Crystal	Space group	System	Method	Remark	Result	observed
CoRh(11$\bar{2}$0) surface	P$\bar{6}$m2, hexagonal	9.3 Å thick	PBEsol	doubtful: it includes the strain energy of another functional's geometry	surface energy 2.71 J m-2	-
InB2Al3P6	Cm	-	PET-OMat-S (machine-learned potential)	-	shear modulus (VRH average) 54.60 GPa; Young's modulus (Voigt–Reuss–Hill average) 136.8 GPa; highest Γ-point phonon frequency of the simulation cell 685.6 cm⁻¹	-
fcc Ni	-	neutral lattice vacancy, 27-atom simulation cell	LDA	-	electronic DOS in a window of about ±0.4 eV centered on the Fermi energy 1.514 states/eV per atom; spin polarization around the Fermi energy -63.27 %; net magnetic moment of the simulation cell (spin only) 16.12 μB; largest on-site spin moment 0.680 μB	-
NbZr$_{2}$N$_{3}$	P$\bar{3}$m1, trigonal	B dopant on a N site (next to 6 Zr), substitution level 1/12	PBEsol	-	electronic DOS in a window of about ±0.4 eV centered on the Fermi energy 0.344 states/eV per atom	-
Pd$_{2}$TeSe$_{3}$	P2$_{1}$, monoclinic	2D slab, 1 monolayer	HSEsol	-	computed minimum direct energy gap 2.181 eV	-
Ge$_{3}$Si$_{3}$N$_{8}$	R3, rhombohedral	O dopant on a N site (next to 2 Ge and 1 Si), substitution level 1/16	PBE	-	computed widest gap in the density of states around E$_{F}$ 1.354 eV; computed highest occupied to lowest unoccupied eigenvalue gap 0.000 eV	-
K2NiF4-type RuBa$_{2}$O$_{4}$(001) surface	-	20.4 Å thick	PBE	-	surface energy 0.36 J m-2	-
SiGe	R$\bar{3}$m, rhombohedral	-	LDA	doubtful: it includes the strain energy of another functional's geometry	formation energy 0.02 eV per atom	-
MoWS$_{4}$	Pm, monoclinic	2D slab, 1 monolayer	r2SCAN+rVV10	-	conduction band minimum below the vacuum level 4.09 eV	-
Al$_{5}$Ga$_{2}$	R$\bar{3}$m, rhombohedral	Pb dopant on an Al site (site 2 of 3), 20% Pb doping	WC	-	electronic DOS in a window of about ±0.4 eV centered on the Fermi energy 0.429 states/eV per atom	-
PtFeAs	P$\bar{6}$2m, hexagonal	-	PBE	-	formation energy 0.02 eV per atom	-
beta-NaFeO2-type ZnGeN$_{2}$(100) surface	-	10.8 Å thick	HSE06@PBE	-	computed bandgap energy 2.38 eV	ZnGeN2 (Pna21): band gap 3.4 eV (vapor-liquid-solid grown, photoluminescence)
PtPdS$_{2}$	-	slab model of the (100) surface, ~9 Å slab cut parallel to {101} of the tetragonal parent structure, with Se occupying the outermost S sites	HSE06@PBE	-	computed minimum direct energy gap 0.969 eV	-
galena (PbS)	-	(001) surface plane, 15.1 Å thick	PBE	-	computed minimum direct energy gap 0.875 eV	bulk PbS (rocksalt, Fm-3m): smallest direct gap 0.41 eV (300 K)
ordered InGa0.5Al0.5S3	#146	-	r²SCAN	-	electron effective mass 0.14 m₀	-
vacancy-ordered double perovskite SnCs$_{2}$Cl$_{6}$	-	Sr dopant on a Cs site, substitution level 1/8	RPBE	doubtful: it includes the strain energy of another functional's geometry	energy of substitution -0.68 eV	-
Al$_{2}$Au$_{2}$EuK	Cm, monoclinic	-	MACE-MPA-0 (machine-learned potential)	-	bulk modulus B 36 GPa	-
ZnMgF$_{4}$(100) surface	P$\bar{4}$2$_{1}$m, tetragonal	4.7 Å thick	LDA	doubtful: it includes the strain energy of another functional's geometry	surface energy 0.85 J m-2	-
Zn$_{2}$MgO$_{3}$(010) surface	Imm2, orthorhombic	19.4 Å thick	rigid-ion Morse (force field)	-	surface energy 1.28 J m-2	-
GaAl2N3	P3m1	neutral N vacancy (next to 1 Al and 3 Ga), 24-atom cell	revPBE	-	computed widest gap in the density of states around E$_{F}$ 1.810 eV; computed highest occupied to lowest unoccupied eigenvalue gap 0.000 eV	GaAl2N3 (alloy, P63mc): band gap 4.87 eV (film, optical transmittance and reflectance)
ZrSe$_{3}$	P2$_{1}$/m, monoclinic	2D slab, layer count 2	r2SCAN+D3(BJ)	-	average nearest-neighbor distance 2.539 Å; vertical height h between the lowest and highest atoms 15.62 Å; average layer-to-layer distance 9.412 Å	-
CoAgO$_{2}$(11$\bar{2}$0) surface	R$\bar{3}$m, rhombohedral	4.3 Å thick	PBEsol	-	surface energy 1.59 J m-2	-
TaSiAs	P4/nmm	neutral As vacancy, under +1% of biaxial strain in the (001) plane, 24-atom cell	PBEsol	-	average outward breathing displacement of the defect's nearest neighbours -0.007 Å; displacement d$_{max}$ of the most displaced host atom 0.052 Å	-
AlPb	C2/m	(100) surface, 15.8 Å film	PBE	doubtful: it includes the strain energy of another functional's geometry	surface energy 0.38 J m-2	-
GaP	P3m1, trigonal	Pb dopant on a Ga site, substitution level 1/18	PBEsol	doubtful	net magnetic moment of the simulation cell (spin only) 0.497 μB; largest on-site spin moment 0.041 μB	-
hawleyite (CdS)	-	(110) surface plane, 6.2 Å thick	PBEsol	-	surface energy 0.46 J m-2	-
ZnSe	-	slab model of the (10$\bar{1}$0) surface, slab thickness of about 10 Å	PBEsol	-	ionization potential (IP) 5.65 eV	-
PtSnS$_{2}$Se$_{2}$	Pm, monoclinic	2D slab, 1 monolayer	PBE+D3(BJ)	-	formation energy -0.33 eV per atom	-
InScN$_{2}$	R$\bar{3}$m, rhombohedral	-	PET-OMat-S (machine-learned potential)	-	lowest optical-branch frequency at the BZ center (negative for an imaginary mode) 96.44 cm⁻¹	-
chalcopyrite SnZnP$_{2}$(110) surface	-	4.0 Å thick	HSE06@PBE	-	ionization potential (IP) 5.83 eV	SnZnP2 (I-42d): ionisation energy 5.2 eV
FeNi(001) surface	P2/m, monoclinic	14.4 Å thick	PBE	-	electronic DOS in a window of about ±0.2 eV centered on the Fermi energy 0.899 states/eV per atom; spin polarization around the Fermi energy -63.53 %; largest on-site spin moment 2.804 μB	-
Al$_{2}$CTe	R3m, rhombohedral	-	PBEsol	-	volume 19.0 Å^3/atom	-